First-principles data

ordered LiI0.25Cl0.25Br0.5 (space group I-4, tetragonal) by DFT-HSE06 (remark: doubtful: it includes the strain energy of another functional's geometry) → mixing enthalpy with respect to I-42d Li2ClBr and I-42d Li2IBr 7.653 meV/atom
ordered CsBeBr2.5Cl0.5 (space group Cm, monoclinic) by DFT-PBEsol → mh* (harmonic average over directions) 1.713 mₑ, largest normal-mode wavenumber at the simulation cell's Brillouin-zone center 544.4 1/cm, mixing enthalpy with respect to Cmc21 CsBeCl3 and Cmc21 CsBeBr3 0.902 meV/atom
Ba5Ta4O15 (space group P-3m1), +0.8% uniaxial strain along [1-100] by DFT-HSE06 → lowest Γ-point phonon frequency excluding acoustic modes (imaginary reported as negative) 57.72 1/cm
La2Rh2Sb (space group Immm, orthorhombic) by DFT-PBEsol (remark: without LO-TO splitting) → highest phonon wavenumber at q = 0 (without LO–TO splitting) 173 1/cm
cubic pyrochlore calcium pyrotantalate, at p = 5 GPa by LAK → mean atomic volume 12.8 Å³/atom [experimental value: Ca2Ta2O7 (Fd-3m) at ambient pressure: volume = 12.67 Å³/atom (diffraction)]
Cd2Mg5S7 (space group R3m, rhombohedral) by DFT-PBEsol (remark: without LO-TO splitting) → highest phonon wavenumber at q = 0 (without LO–TO splitting) 406 1/cm
ordered AgBS0.5Se1.5 (space group C2, monoclinic) by PET-OMat-S (machine-learned potential) → mean atomic volume 18.6 Å³/atom
AgCuGa2O4 (space group P-6m2), -1.2% biaxial strain in the (0001) plane by WC → calculated VBM–CBM gap 0.43 eV
ScCo3B2 (space group P6/mmm, hexagonal) by DFT-r2SCAN → lowest Γ-point phonon frequency excluding acoustic modes (imaginary reported as negative) 163.9 1/cm
LuInS2 (space group P63/mmc, hexagonal) by DFT (LDA) → calculated lowest direct bandgap 1.779 eV
Sc4C2SbP (space group P-6m2, hexagonal) by HISS → mean atomic volume 16.8 Å³/atom
SnSi5C6 (space group P31m, trigonal) by PET-MAD-S 1.6 (machine-learned potential) → elastic constant C44 132.5 GPa, Voigt-Reuss-Hill Poisson ratio ν_VRH 0.186, theoretical Vickers hardness (Hv, empirical model) 23.83 GPa, longitudinal acoustic velocity (polycrystalline average) 9.998 km s⁻¹, transverse sound velocity vt of the polycrystalline aggregate 6.212 km s⁻¹, Debye temperature from elastic constants 911.0 K